First-principles data

27R-silicon carbide was studied in HSE06, where its calculated smallest direct gap equals 4.205 eV. Measurements on SiC (3C, F-43m) find a smallest direct gap of 5.8 eV (X5v-X1c critical point transition, assigned with band calculation, reflectivity). Within rSCAN, AuMg2GaO4 (#121) is found to have a calculated smallest direct gap of 0.852 eV. GaAl3PAs3 (#160) was studied in GW (G₀W₀@HSE06), where its calculated smallest direct gap equals 2.517 eV. Within GW (G₀W₀@HSE06), B8 magnesium telluride is found to have a calculated smallest direct gap of 3.281 eV. When MgTe (F-43m) is measured, the band gap is 3.67 eV (2 K). Sc2InGaN4 (#6) was studied in PBE0, where its calculated smallest direct gap equals 3.456 eV. InAlAsSb (#25) (-3.6% biaxial strain in the (100) plane) was studied in r2SCAN, where its calculated smallest direct gap equals 0.726 eV. Within DD-RSH-CAM, BiSeCl (bismuth selenochloride) (#186) is found to have a calculated smallest direct gap of 2.335 eV. SnSeS4 (#10) (at 2 GPa) was studied in PBE0, where its calculated smallest direct gap equals 2.721 eV. Within HSE06, BaFBr (P4/nmm) (on the lattice of SrFBr) is found to have a calculated smallest direct gap of 5.636 eV. In experiments on unstrained BaFBr (P4/nmm), the band gap is 8.3 eV (excitation spectrum threshold). Within DD-r2SCANH, MgZnSe2 (#160) (at 6 GPa) is found to have a calculated smallest direct gap of 3.658 eV. Within HSE06+D3, α-KrF2 (I4/mmm) is found to have a calculated smallest direct gap of 5.554 eV. Within PBE0+SOC, Sr4N2HI (#166) (on the lattice of Ba4N2HI) is found to have a calculated smallest direct gap of 3.186 eV. BaSrAsI (#160) was studied in DD-RSH-CAM, where its calculated smallest direct gap equals 2.586 eV. Within HSE06+D3(BJ), InGa3Te2Se2 (#160) is found to have a calculated smallest direct gap of 0.828 eV, a hole mass (harmonic mean over directions) of 0.199 m_e, a shear modulus (Hill average) of 21.79 GPa, a Young's modulus (Hill average) of 53.70 GPa, an elastic constant C11 of 86.17 GPa and an elastic constant C12 of 23.26 GPa. Within vdW-DF-cx, TlCu2InCl6 (#148) is found to have a calculated smallest direct gap of 1.259 eV. PbZn3Se2STe (#8) was studied in HSE06, where its calculated smallest direct gap equals 2.471 eV. Within LDA, Al4NAs2P (#82) is found to have a calculated smallest direct gap of 0.971 eV. Sn3GeO4 (#6) was studied in SOGGA, where its calculated smallest direct gap equals 1.856 eV. bixbyite In2O3 (Ia-3) was studied in HSE12s, where its calculated smallest direct gap equals 2.917 eV. As measured, it has a band gap of 2.93 eV (bixbyite). Sc2InN3 (#164) (at 2 GPa) was studied in r2SCAN, where its calculated smallest direct gap equals 2.485 eV. scheelite-type calcium tungstate (-2% uniaxial strain along [001]) was studied in HSE06, where its calculated smallest direct gap equals 5.821 eV, its energy relative to the unstrained cell equals 1.788 meV/atom and its uniaxial stress, positive in tension equals -2.228 GPa. SnGeS4 (#112) was studied in HSE06, where its calculated smallest direct gap equals 2.338 eV. Within HSE06, LaCuO2 (#194) is found to have a calculated smallest direct gap of 3.981 eV. Within r2SCANh, Ga3NAs2 (#119) is found to have a calculated smallest direct gap of 0.379 eV. MgCd3SeTe3 (#25) was studied in evGW0@r2SCAN, where its calculated smallest direct gap equals 2.018 eV. Within PBE0, TeBiBr (#156) is found to have a calculated smallest direct gap of 2.458 eV. Measurements on it find a smallest direct gap of 0.5 eV (295 K, absorption edge). Within M06-HF, rock-salt magnesium selenide (#225) (+3% biaxial strain in the (110) plane) is found to have a calculated smallest direct gap of 7.566 eV. In the lab, unstrained MgSe (zinc blende, F-43m) shows a band gap of 4.05 eV (300 K). HgZnSSe (#160) (-1% biaxial strain in the (0001) plane) was studied in r2SCANh, where its calculated smallest direct gap equals 0.635 eV, its energy relative to the unstrained cell equals 1.555 meV/atom and its mean in-plane stress, positive in tension equals -1.037 GPa. AgTl2GaF6 (P-3m1) was studied in HISS, where its calculated smallest direct gap equals 5.764 eV. Within PBEsol0, ScSeF (C2/m) (+0.75% biaxial strain in the (001) plane) is found to have a calculated smallest direct gap of 3.319 eV. Ga2S2Se (#44) was studied in mTASK, where its calculated smallest direct gap equals 2.361 eV. Sr2ZnO3 (Immm) was studied in r2SCAN, where its calculated smallest direct gap equals 2.995 eV.